First-principles data

sodium strontium iron oxide NaSrFe2O6 (P4/mmm, #123); r2SCAN+U; density 4.84 g/cm³; energy above competing phases 113 meV/atom; states at Fermi level 0.29 per eV per atom
strontium manganese oxide SrMn2O4 (P-1, #2); r2SCAN+U+rVV10; net moment 0.00 μB/atom
strontium lead oxide SrPbO2 (Fdd2, #43); hybrid DFT (HSE06); calculated least direct gap 2.35 eV
rock-salt cesium chloride; r2SCAN+rVV10; energy of formation -2.30 eV/atom; vs expt.: CsCl (Pm-3m): formation enthalpy -442.8 kJ/mol (298 K)
BaYO(BO3) (P-6, #174); DFT (r2SCAN); energy of formation -3.29 eV/atom
LiScSi2O6 (C2/c, #15); DD-r2SCANH; calculated band gap 9.19 eV
TlNO2 (P3121); r2SCAN+rVV10; bulk modulus 31 GPa
LiV4NS4 (R-3m, #166); DFT (LDA); density 4.85 g/cm³; states at Fermi level 0.84 per eV per atom
WMoCr2Rh6 (P21/m); DFT (r2SCAN); shear modulus 122 GPa; Young's modulus 313 GPa
monoclinic sodium yttrium chloride; DFT-PBE; density 2.34 g/cm³; energy above competing phases 0 meV/atom; cohesive energy 3.65 eV/atom
kesterite copper zinc silicon sulfide; hybrid DFT (HSE06); calculated least direct gap 2.98 eV; density 3.95 g/cm³; energy above competing phases -26 meV/atom; vs expt.: Cu2ZnSiS4 (wurtz-stannite, Pmn21): smallest direct gap 3.48 eV (single crystal, E parallel to c, extrapolated to 0 K, piezoreflectance); Cu2ZnSiS4 (α, orthorhombic): density 3.964 g/cm³ (X-ray density)
barium beryllium arsenide BaBeAs2 (Imm2, #44); DFT-PBE; volume 23.2 Å³/atom
Cs2PbPdBr6 (Fm-3m); r2SCAN+rVV10; volume 34.1 Å³/atom
barium hexafluoroplatinate (BaPtF6) (R-3, #148); DFT-PBE; energy of formation -2.42 eV/atom
sodium metavanadate (NaVO3) (C2/c, #15), no spin; DFT (r2SCAN); density 3.47 g/cm³; cohesive energy 5.20 eV/atom; vs expt.: NaVO3 (β, metamunirite, Pnma): density 2.877 g/cm³ (synthetic, specific gravity)
radium cadmium tungsten oxide Ra2CdWO6 (Fm-3m, #225); r2SCANh; calculated band gap 4.40 eV
calcium manganite (CaMnO3) (R-3, #148); r2SCAN+U; calculated band gap 2.72 eV; vs expt.: CaMnO3 (Pnma): band gap 1.55 eV (onset of optical conductivity)
intermetallic NaSrBi (Pnma, #62); r2SCAN+rVV10; density 5.34 g/cm³; cohesive energy 2.79 eV/atom
bismuth cobalt iridium selenide Bi2CoIrSe2 (P2_1, #4); r2SCAN+rVV10; density 11.43 g/cm³; energy above competing phases 49 meV/atom; cohesive energy 4.09 eV/atom
MgSn2F6 (P-1); DFT (r2SCAN); energy of formation -2.81 eV/atom
Pt2InSn (P-6m2); DFT (r2SCAN); volume 20.3 Å³/atom
LaPdSn (Pnma); DFT (r2SCAN); net moment 0.00 μB/atom
intermetallic Hf3Ir (Pm-3n, #223); DFT-PBE; volume 19.4 Å³/atom
NaYFe2O6 (P21); r2SCAN+U; volume 10.6 Å³/atom
KZn(BH4)3 (R3, #146); DFT (r2SCAN); density 1.27 g/cm³; energy above competing phases 16 meV/atom; cohesive energy 3.08 eV/atom
Zn2MnPI3 (Pmmn, #59); DFT (r2SCAN); largest atomic moment 3.83 μB; magnetisation 0.00 T; lead of parallel spins over the best other order -499 meV per magnetic atom
silver gold bromide AgAuBr4 (P2/c, #13); rev-vdW-DF2; volume 29.1 Å³/atom
lanthanum chromite (LaCrO3) (R-3c, #167); r2SCAN+U; largest altermagnetic splitting 0.14 eV
copper zinc chloride Cu2ZnCl4 (I-42m, #121); hybrid DFT (HSE06); calculated least direct gap 3.18 eV
LuOF (P4/nmm); DFT (r2SCAN); density 10.60 g/cm³; cohesive energy 6.70 eV/atom
Ni2PdCl6 (P-3m1); DFT (r2SCAN); volume 21.6 Å³/atom
sodium hydrogen sulfide (NaSH) (P2_1/m, #11); DFT (r2SCAN); volume 17.0 Å³/atom